We ran LAK on La2MnHfO6 (space group #123) (P = 6 GPa) and found that its net magnetization is 0.40 μ_B/atom.
As measured, PbTiO3 (P4mm) at ambient pressure has a volume of 12.68 Å³/atom (298 K, diffraction). When cubic PbTiO3 (P = 2.5 GPa) is calculated with MACE-MPA-0+D3(BJ) (machine-learned potential), the mean atomic volume is 12.2 Å³ per atom.
When B-α CsSnI3 (uniaxial strain ∥ [001]: -2%) is calculated with DFT-PBEsol, the longitudinal stress in uniaxial tension (+) or compression (−) is -0.845 GPa.
We ran WC on a nanosheet of MoReS4 and found that its density of states N(E) averaged over approximately EF ± 0.2 eV is 0.553 states/eV per atom.
We ran DFT-PBE on ordered Zr0.5Ti0.5N (space group #123) and found that its mean atomic volume is 11.0 Å³ per atom.
When ordered PbHf0.5Zr0.5O3 (space group #160) (P = 3 GPa) is calculated with SevenNet-0 (machine-learned potential), the mean atomic volume is 14.6 Å³ per atom.
When ScAlN2 (space group R-3m) is calculated with PET-MAD-S 1.6+D3(BJ) (machine-learned potential) (remark: without LO-TO splitting), the highest-frequency Γ mode without LO–TO splitting is 736 cm-1.
When Cs2AuInI6 (space group #123) is calculated with DFT-PBE, the density of states N(E) averaged over approximately EF ± 0.2 eV is 0.118 states/eV per atom.
When NaCd3 (space group #221) is calculated with DFT-PBEsol, the density of states N(E) averaged over approximately EF ± 0.2 eV is 0.355 states/eV per atom, the shear modulus (VRH average) is 13.54 GPa, the aggregate Young's modulus Y (VRH) is 36.37 GPa, the single-crystal elastic constant C11 is 50.54 GPa, the single-crystal elastic constant C12 is 32.57 GPa and the single-crystal elastic constant C44 is 17.82 GPa.
When ordered Ga0.5Al1.5O3 (space group #146) is calculated with DFT-r2SCAN, the electron effective mass m* is 0.40 mₑ.
When Rb2PtC2 (space group P-3m1) is calculated with GW (G0W0@PBE), the calculated direct gap Eg,dir is 1.561 eV.
We ran GW (G0W0@PBE) on zinc-blende Si0.5Ge0.5 (applied [110]–[001] shear of +2.25%) and found that its calculated direct gap Eg,dir is 2.397 eV.
We ran PET-OMAD-S (machine-learned potential) on TaNb4P5 (space group P-6m2) (remark: without LO-TO splitting) and found that its highest-frequency Γ mode without LO–TO splitting is 392 cm-1.
We ran DFT-HSE06 on In2GaAs3 (space group #156) and found that its calculated band gap Eg is 0.43 eV.
We ran DFT-r2SCAN on Mg3ZnO4 (space group Pm-3m) (remark: doubtful; without LO-TO splitting) and found that its highest-frequency Γ mode without LO–TO splitting is 541 cm-1.
When HfAgGe (space group #139) is calculated with DFT (LDA), the density of states N(E) averaged over approximately EF ± 0.2 eV is 0.255 states/eV per atom.
When CuZnCr4O8 (space group I-4m2) is calculated with MACE-MPA-0 (machine-learned potential) (remark: doubtful), the frequency of the lowest Γ-point optical mode (negative values denote imaginary frequencies) is 116.0 cm-1.
When PbMgSeTe (space group #156) (P = 3 GPa) is calculated with WC, the directional harmonic mean hole mass ⟨1/mh*⟩⁻¹ is 0.402 mₑ.
We ran rev-vdW-DF2 on Pd3AlPb2Br2 (space group #44) and found that its E_form is -0.35 eV per atom.
We ran PET-OMat-S (machine-learned potential) on WMoN2 (space group P-3m1) (-1.5% uniaxial strain along [1-100]) and found that its strain energy per atom is 3.508 meV atom⁻¹ and its longitudinal stress in uniaxial tension (+) or compression (−) is -7.130 GPa.
When ordered MnGa0.5Al0.5In (space group #99) is calculated with DFT-r2SCAN (remark: not the ground state), the net magnetization is 1.14 μ_B/atom.
When RuIr (space group #187) (-1% (0001) biaxial strain) is calculated with PET-OMat-S (machine-learned potential), the strain energy per atom is 5.604 meV atom⁻¹ and the average of the two in-plane principal stresses (tension taken as positive) is -6.332 GPa.
Measurements on TiO2 (I41/amd) find an electron mass of 1 m_e (anatase, single crystal). When anatase TiO2 (space group I41/amd) is calculated with DFT-r2SCAN, the electron effective mass m* is 0.65 mₑ.
When Mg2CdPCl3 (space group #123) is calculated with PET-OMAD-S (machine-learned potential), the mean atomic volume is 20.9 Å³ per atom.